UMo2B6 (Immm) by DFT (r2SCAN) → bulk modulus 247 GPa
Ni3CoO4 (Pm-3m) by r²SCAN+U+rVV10 → formation energy -1.2 eV/atom
As4 Ba2 Mn3 (Amm2, orthorhombic), element: Mn by r²SCAN+U+V → mean U by linear response in r2SCAN 5.13 eV, mean V to the ligands by linear response in r2SCAN 0.12 eV
Al1 Ni1 O2 (R-3m, rhombohedral) by r²SCAN+U → bulk modulus 186 GPa
Ac2NiMnO6 (P-3m1) by r²SCAN+U fit to orders, Monte Carlo → Curie temperature by the fit to orders 234 K
Be1 O6 V2 (I4/mmm, tetragonal) by DFT (r2SCAN) → density 1.68 g/cm³, energy above competing phases 11 meV/atom, cohesive energy 5.93 eV/atom
LiVO3 (Ama2) by r²SCAN+rVV10 → calculated band gap 3.1 eV [experiment: LiVO3 (C2/c): band gap = 3.1 eV (powder, 295 K, diffuse reflectance)]
AgInS2 (silver indium sulfide) (F-43m, cubic) by DFT (PBE) → formation energy -0.2 eV/atom
Al5 Tc2 (C2/m, monoclinic) by DFT (r2SCAN) → formation energy -0.5 eV/atom
B1 Br2 H4 Y1 (C2/m, monoclinic) by r²SCAN+rVV10 → magnetic moment 0.0 μB/atom
Bi1 Rb1 Sr1 (Pnma, orthorhombic) by DFT (r2SCAN) → volume 44 Å³/atom
Co1 Mn1 Te1 (F-43m, cubic) by DFT (PBE) → calculated band gap 0.0 eV